First-principles data

When substitutional Hg on the Cd site (Hg_Cd) in Ca2CdBi2 intermetallic (No. 36) (1 in 6) is calculated with PBEsol, the substitution energy is 0.10 eV.
When the (11-20) surface plane of Ru5Co3 intermetallic (No. 156) (6.6 Å film) is calculated with r2SCAN, the net magnetic moment μ is 1.09 μ_B/atom.
When AgBS2 (No. 4) is calculated with r2SCAN, the bulk modulus is 35 GPa.
When RbYTlInI6 (No. 146) is calculated with LDA (remark: doubtful), the average electron effective mass is 1.51 m0.
We ran HSE06 on BaZnOS (No. 29) and found that its average volume per atom is 21.5 A^3/atom. Experiment gives BaZnOS (Cmcm) a volume of 19.47 Å³/atom (240 K, diffraction).
We ran HISS on the (010) surface plane of Fe4Co3PtNi2 intermetallic (No. 38) (5.4 Å film) and found that its theoretical band gap is 0.00 eV.
When the (010) surface plane of magnesium cadmium mercury sulfide (Mg2Cd2HgS5) (No. 8) (8.2 Å film) is calculated with HISS, the IP is 7.13 eV.
When substitutional Ca on the La site (Ca_La) in strontium lanthanum copper antimonide (SrLaCu2Sb2) (No. 164) (1 in 4) is calculated with HSE06, the substitution energy is 0.69 eV.
We ran PET-OMat-S+D3(BJ) (machine-learned potential) on Ag2TeI6 (No. 162) and found that its elastic stiffness constant C11 is 28.63 GPa, its elastic stiffness constant C12 is 10.06 GPa, its elastic stiffness constant C13 is 4.47 GPa, its elastic stiffness constant C33 is 15.38 GPa and its elastic stiffness constant C44 is -0.15 GPa.
We ran r2SCAN on NiCo3 intermetallic (No. 221) and found that its theoretical band gap is 0.00 eV.
When substitutional H on the O site (H_O) (3-fold site) in indium gallium zinc oxide (InGaZnO4) (No. 63) (12.5% H) is calculated with PBEsol, the theoretical largest energy gap near the Fermi level is 1.526 eV and the theoretical energy gap between occupied and unoccupied states is 0.000 eV. In experiments on undoped InGaZnO4 (R-3m), the band gap is 3.27 eV (powder, optical gap).
We ran HSE06 on the (100) surface of Ag3BrI2 (Imm2) (11.3 Å film) and found that its IP is 6.61 eV.